Computed values

DFT-r2SCAN run on BiHK₂ (Pnma) finished: cell volume per atom = 33.6 A^3/atom
r²SCAN+rVV10 run on HgSiSe3 (P42/mnm) finished: cell volume per atom = 27.9 A^3/atom
r²SCAN+rVV10 run on F₄S₄Sb₂Si (C2) finished: cell volume per atom = 24.0 A^3/atom
r²SCAN+U run on CuNi₃O₄ (I4/mmm) finished: cell volume per atom = 9.2 A^3/atom
DFT-r2SCAN run on CuH₃Ti₂ (I4/mmm) finished: cell volume per atom = 8.9 A^3/atom
r²SCAN+rVV10 run on GePSe (C2) finished: cell volume per atom = 25.1 A^3/atom
optB86b-vdW run on 6R-tantalum disulfide finished: cell volume per atom = 19.1 A^3/atom; vs measured: TaS2 (Fmm2): volume = 35.06 Å³/atom (diffraction)
r²SCAN+rVV10 run on LiTe₂Tl (I4̄2d) finished: cell volume per atom = 33.6 A^3/atom
DFT-r2SCAN run on H₂KP (Imm2) finished: cell volume per atom = 20.3 A^3/atom
DFT-r2SCAN run on AlCu₂Mn Heusler alloy finished: cell volume per atom = 12.9 A^3/atom; vs measured: volume = 13.17 Å³/atom (diffraction)
r²SCAN+rVV10 run on F₅SbSr (Pbcm) finished: cell volume per atom = 15.1 A^3/atom; vs measured: volume = 15.55 Å³/atom (diffraction)
r²SCAN+rVV10 run on BaCu₂P₂ (I4/mmm) finished: cell volume per atom = 19.0 A^3/atom